Computed values

compound, symmetry, case, functional, remark, result, measured
HfSeS2, Pm, -, r2SCAN+D4, -, smallest energy separation to the next band among states near the valence band maximum 0.33 eV; smallest principal effective mass of holes 0.60 mₑ; VB1–VB2 splitting at the VBM 0.33 eV; mean in-plane effective mass of electrons me* 0.19 mₑ, -
RbAg2PO4, I-42m, -, DD-r2SCANH with spin-orbit coupling, -, lowest direct band-to-band transition energy minus band gap in DD-r2SCANH 0.98 eV, -
CsMgAuTe2, I-4m2, -, HSE06, -, calculated Eg (direct) 1.81 eV, -
GaAsO4, I-4, -, "a calculation of effective masses (r2SCAN on HSE06's structure, without spin-orbit coupling)", -, direction-averaged hole mass 9.20 mₑ; conduction-band density of states effective mass 0.51 mₑ; minimum directional electron effective mass 0.48 mₑ; effective electron mass mn* in the direction of largest mass 0.54 mₑ; CB to CB+1 separation ΔE at the CBM k-point 4.54 eV; hole DOS mass 16.12 mₑ, -
CaSn(BO3)2, R-3, -, r2SCAN, -, r2SCAN electronic dielectric constant 3.09, -
CuAlSn2P4, I-42m, -, r2SCAN+rVV10, -, V/N 21.8 A^3/atom, -
RhBe3, P-3m1, -, r2SCAN, -, calculated band-gap energy 0.00 eV, -
SrHg2O2, C2/m, -, r2SCAN+rVV10, -, formation energy from the elements -1.48 eV per atom, -
RbAlAs2, P42/mnm, -, r2SCAN+rVV10, -, formation energy from the elements -0.60 eV per atom, -
TlH2SCl, Pmma, -, r2SCAN, -, "minimum vertical gap Eg,dir of the model's initial r²SCAN bands 3.22 eV", -
InSn2IBr4, I4/mcm, -, r2SCAN+rVV10, -, calculated band-gap energy 1.77 eV, -
KPdSb, Cmcm, -, "a learned potential, which relaxed it where DFT didn't", -, MLIP-relaxed volume 25.38 A^3/atom; ML-potential formation energy at its own relaxed geometry -0.557 eV per atom; ML-potential energy above competing phases at the potential's own optimised structure -25 meV per atom, -
LiLuTi2O6, R3, -, HSE06, -, formation energy from the elements -3.21 eV per atom, -
double perovskite Ba2LuTaO6, -, -, r2SCAN, -, r2SCAN electronic dielectric constant 4.35, -
LuMgCuAs2, P3m1, -, HSE06, -, net magnetization 0.00 Bohr magnetons per atom, -
BaRe2P2, I4/mmm, -, PBEsol, -, V/N 19.8 A^3/atom, -
CaNbB4, P6/mmm, -, r2SCAN, -, formation energy from the elements -0.59 eV per atom, -
K3AgO, Pm-3m, -, r2SCAN+rVV10, -, formation energy from the elements -0.64 eV per atom, -
Mg2BeC, P63/mmc, -, r2SCAN, -, formation energy from the elements 0.08 eV per atom, -
BaMgTa2O6, Fm-3m, -, r2SCAN, -, formation energy from the elements -2.76 eV per atom, -
InNbS2, P-6m2, -, optB86b-vdW, -, V/N 20.8 A^3/atom, -
CaPtSi, P213, -, r2SCAN+rVV10, -, net magnetization 0.00 Bohr magnetons per atom, -
RhIrBeB2, P4/nmm, -, r2SCAN, -, ρ_calc 11.00 g/cc; energy relative to the most stable decomposition products 32 meV per atom; cohesive energy per atom 6.18 eV per atom; density of states at the Fermi level 0.21 per eV per atom, -
LiAlO2, I41/amd, -, r2SCAN, without LO-TO splitting, highest optical phonon frequency at Γ 652 cm^-1, -
rocksalt SrS, Fm-3m, -, HSE06, -, calculated band-gap energy 3.47 eV, band gap 4.1 eV
CaMgCo2H6, Fm-3m, element: H, "PET-OMat, harmonic (on a structure that the potential relaxed and DFT didn't)", -, "lowest zone-center optical phonon frequency (MLIP, imaginary shown as negative) 175 cm^-1; highest Γ-point phonon frequency without LO-TO splitting (machine-learning potential) 1472 cm^-1; lowest cell-doubling zone-boundary phonon frequency (MLIP, imaginary modes shown as negative) 137 cm^-1; frequency of the most unstable phonon mode with a machine-learned interatomic potential (negative, or 0 if all modes are stable) 0 cm^-1; maximum phonon frequency (machine-learning potential) 1472 cm^-1; mean phonon frequency ⟨ω⟩ (MLIP) 644 cm^-1", -
Y2O2S, P63/mmc, -, HSE06, -, calculated Eg (direct) 4.17 eV, -
CaZn4O5, I-4, -, HSE06, -, calculated band-gap energy 3.06 eV, -
Ba2Bi2O5, P21/c, -, r2SCAN, -, calculated Eg (direct) 2.41 eV, -
NaNbN2, R-3m, -, r2SCAN, -, calculated Eg (direct) 1.59 eV, -
K2ZnO2, I4/mmm, -, HSE06, -, calculated Eg (direct) 3.52 eV, -
cubic PbTiO3, Pm-3m, -, r2SCAN, -, highest hole effective mass in any crystal direction 0.481 mₑ; VB1–VB2 splitting at the VBM 1.14 eV; Nv*K* (electrons) 22.4, -